{"compound": "rocksalt strontium sulfide", "lab value": "volume 27.26 Å³/atom (diffraction)", "method": "r²SCAN", "volume [Å³/atom]": 27.6}